Compound & Space group & Case & Theory & Remark & Result & lab value \\
\hline
Cd5ZnO6 & P-4m2 & - & r2SCAN & - & ΔEf -1.15 eV/atom & - \\
trigonal Sn3WS2Se3 & P3m1 & - & rVV10 & - & bulk elastic modulus 34 GPa & - \\
hexagonal Au5Ag & P-62m & [0001]–[11-20] shear strain: +1.5% & r2SCAN & - & lowest zone-center optical phonon frequency (negative if imaginary) 41.33 cm^-1 & - \\
Ba2CdO3 & P-3m1 & - & PBEsol & - & harmonic mean of the directional hole effective masses 0.935 m0; elastic constant C11 112.5 GPa; elastic constant C12 95.01 GPa; elastic constant C13 66.20 GPa; elastic constant C33 140.3 GPa; elastic constant C44 34.43 GPa & - \\
SrPbC4N4S4 & C2 & - & PBEsol & doubtful & harmonic mean of the directional hole effective masses 1.000 m0 & - \\
triclinic AgMnInTe3 & P1 & (100) in-plane biaxial strain of +1.5% & r2SCANh & - & calculated energy gap 1.30 eV & - \\
tetragonal MgAg2SiSe4 & I-42m & -3% axial strain in the [001] direction & PET-MAD-S 1.6 (machine-learned potential) & - & mean atomic volume 25.0 Å^3/atom & - \\
IrRhZnGa & F-43m & -1.5% biaxial strain in the (110) plane & PBEsol & - & lowest zone-center optical phonon frequency (negative if imaginary) 159.7 cm^-1 & - \\
rhombohedral Ag3AuTe2 & R32 & - & PET-OMat-S (machine-learned potential) & - & lowest zone-center optical phonon frequency (negative if imaginary) 24.27 cm^-1 & - \\
VRuCoSi3 & R3m & +1% biaxial strain in the (0001) plane & HISS & - & near-Fermi-level density of states (DOS, window half-width ≈ 0.2 eV) 0.335 states/eV per atom; energy relative to the unstrained structure 2.974 meV/atom; avg. in-plane stress (+ = tension) 3.450 GPa & - \\
AgCu2PSe4 & I-42m & - & r2SCAN & - & cell parameter a 5.788 Å; unit-cell edge length c 10.39 Å; density 5.551 g/cc; average nearest-neighbour interatomic distance 2.348 Å & - \\
trigonal AgNiIn3 & P3m1 & - & r2SCAN & - & calculated energy gap 0.00 eV & - \\
cubic Au2Al & Fm-3m & - & PBEsol & - & electron-phonon coupling strength λ 0.400; average distance an electron travels between collisions at 300 K 14.25 nm & - \\
CuPt-ordered InAlP2 & R3m & at 1 GPa & SevenNet-0 (machine-learned potential) & - & mean atomic volume 23.2 Å^3/atom & - \\
rhombohedral InGa4PSb4 & R3m & - & r2SCAN+SOC & - & mean atomic volume 28.3 Å^3/atom & - \\
cubic Mg2SiO4 & Fd-3m & (001) in-plane biaxial strain of -3.6% & r2SCAN+D3(BJ) & - & energy relative to the unstrained structure 32.95 meV/atom; avg. in-plane stress (+ = tension) -16.94 GPa & - \\
Li2MgGeS2Se2 & C2 & - & PET-OMAD-S (machine-learned potential) & - & mean atomic volume 21.9 Å^3/atom & - \\
orthorhombic TaPt2 & Cmcm & - & MS-B86bl & - & near-Fermi-level density of states (DOS, window half-width ≈ 0.2 eV) 0.388 states/eV per atom & - \\
rhombohedral Li4RaSb2 & R-3m & under biaxial strain of +1% in the (0001) plane, other dimensions fixed & HSEsol & - & lowest zone-center optical phonon frequency (negative if imaginary) 60.50 cm^-1 & - \\
monoclinic MgV2O6 & C2/m & (001) in-plane biaxial strain of +0.8% & HSE06 & doubtful: this method may have relaxed the cell to another structure than the given one & calculated energy gap 4.16 eV & - \\
rhombohedral Sc2PC & R-3m & - & N12 & - & resistivity–mean free path product in the basal plane 10.04 10⁻¹⁶ Ω m²; c-axis resistivity scaling figure of merit (ρ0λ) 37.25 10⁻¹⁶ Ω m² & - \\
alpha-Ga4GeO8 & - & - & LDA & doubtful: it includes the strain energy of another functional's geometry & ΔEf -2.10 eV/atom & - \\
L12 PdCu3 & - & - & r2SCAN & - & cell parameter a 3.672 Å; density 9.963 g/cc; average nearest-neighbour interatomic distance 2.596 Å & a = 3.65 Å (L1_2) \\
rhombohedral In3Ga2P3Sb2 & R3m & - & PBEsol & - & ΔEf -0.10 eV/atom & - \\
Zr2VCrGe2 & Immm & - & r2SCAN & doubtful & magnetic moment 0.10 Bohr magnetons per atom & - \\
monoclinic Sc3AsS2Se4 & Cm & +0.75% axial strain in the [010] direction & HSE03 & - & calculated min. direct gap 1.499 eV & - \\
hexagonal CsICl2 & P63/mmc & constrained to the RbICl2 lattice & PBEsol & - & ⟨ε∞⟩ 2.704; static refractive index n(0) averaged over directions 1.644; Δn (ne − no) 0.419 & unstrained CsICl2 (R-3m): refractive index = 1.611 (at 589 nm, in the basal plane) \\
beta-MoGe2 & - & +1.6% axial strain in the [001] direction & HSE06 & - & lowest zone-center optical phonon frequency (negative if imaginary) 191.0 cm^-1 & - \\
tetragonal TaNi & P4/nmm & (001) in-plane biaxial strain of +1.5% & mBEEF & - & mean atomic volume 14.1 Å^3/atom & - \\
Ge5SSe3Te & R3m & - & r2SCAN & - & cell parameter a 3.945 Å; unit-cell edge length c 53.48 Å; density 5.249 g/cc; average nearest-neighbour interatomic distance 2.642 Å; minimum first-shell distance around Te 2.757 Å; longest Te–X distance (X = first-shell neighbor) 3.269 Å & - \\
TaO & P4/nmm & - & PBEsol & - & mean atomic volume 11.3 Å^3/atom & TaO (Fm-3m): volume = 10.50 Å³/atom (diffraction) \\
tetragonal Sb2CrO2Te3 & I4/mmm & - & HSE06 & - & mean atomic volume 21.2 Å^3/atom & - \\